Calculated properties

With HSE, we obtain for cubic SrTiO3 in Pm-3m (+1% biaxial strain in the (001) plane) a calculated band gap of 3.18 eV. When unstrained SrTiO3 (Pm-3m) is measured, the band gap is 3.31 eV (powder, diffuse reflectance).
With GGA-PBEsol, we obtain for CoGePd5Si2 in Amm2 (uniaxially strained by -3% along [100]) a lattice constant a of 3.473 Å, a lattice constant b of 11.23 Å, a lattice constant c of 6.297 Å, a density of 9.730 g/cm³, a mean distance to the nearest neighbour of 2.387 Å and a shortest distance from Ge to its first shell of neighbours of 2.340 Å.